| Crystal | Symmetry | Case | observed | Functional | Remark | Result |
|---|---|---|---|---|---|---|
| Cu3Au-type Pt3Ti | - | - | - | optB88-vdW | - | mean Fermi velocity ⟨vF⟩ 2.768 10⁵ m/s |
| ordered Hf0.6Zr0.4S2 | P-3m1 | - | - | MACE-MPA-0+D3(BJ) (machine-learned potential) | - | bulk elastic modulus 46 GPa |
| rock-salt AgCl | Fm-3m | +0.8% strain applied along the [001] axis | unstrained AgCl (Fm-3m): highest zone-centre phonon = 105 cm⁻¹ (290 K, far-infrared reflection) | GGA-PBE | without LO-TO splitting | ω_max(Γ) 97 1/cm |
| Pt3Fe | Pm-3m | on the lattice of Ni3Fe | - | GGA-PBE | - | electronic DOS in a window of about ±0.2 eV centered on the Fermi energy 1.076 states/eV per atom; mean Fermi velocity ⟨vF⟩ 3.803 10⁵ m/s; spin polarisation of the electronic states near the Fermi level -33.48 %; modulus of rigidity (Hill average) 272.8 GPa; VRH Young's modulus 735.6 GPa; C11 1031 GPa |
| ordered Sn0.5Si0.5O2 | Pmn21 | - | - | GGA-PBEsol | without LO-TO splitting | ω_max(Γ) 863 1/cm |
| PbPd5Si | R3m | - | - | GGA-PBE | - | V/N 17.2 Å3/atom |
| PbFCl-type OSZr | - | +1% strain applied along the [110] axis | - | r²SCAN | - | electron effective mass m* 0.43 m_e |
| ordered Ge0.75Si0.25O2 | C2 | - | - | r²SCAN | - | shortest Si–neighbor distance in the first coordination shell 1.622 Å; longest Si–neighbour distance in the first coordination sphere 1.623 Å |